Task: estimate the DFT-PBEsol result for a neutral Si-site vacancy in Ge3Si3N8 (P-6) (42-atom cell, μ_i = μ_i(pure element)).
Answer: defect formation energy 11.88 eV

Task: estimate the DFT (LDA) result for Ge2COS (Cc).
Answer: electron band mass 0.35 m₀

Q: What does AM05 give for the (110) rock-salt NaBr surface (film thickness 4.2 Å)?
A: The E_vac − E_CBM is 1.63 eV.
When NaBr (Fm-3m) is measured, the electron affinity is 0.4 eV (experimental parameter quoted from the review by Poole et al.).

Q: What does DFT-PBEsol give for Lu substituting for Sr in BaSr3F8 (Pm-3m) (1 in every 6 substituted)?
A: The a-axis lattice constant is 5.829 Å, the average distance from the dopant site to its 8 nearest neighbors is 2.272 Å and the change in cell volume per atom is -1.616 %.

Task: estimate the DFT-PBE result for CoNiSi4 (R-3m).
Answer: V/N 13.0 A^3/atom

Q: What does MACE-MPA-0 (machine-learned potential) give for CSi3 (P3m1)?
A: The enthalpy of formation is 0.25 eV per atom.

Q: What does DFT-PBE give for In3AlSb3P (Pmm2)?
A: The enthalpy of formation is -0.14 eV per atom.

Q: What does rev-vdW-DF2 give for the (001) surface of W2MoSi6 (Fmmm) (20.4 Å film)?
A: The density of states N(E) averaged over approximately E_F ± 0.2 eV is 0.303 states/eV per atom.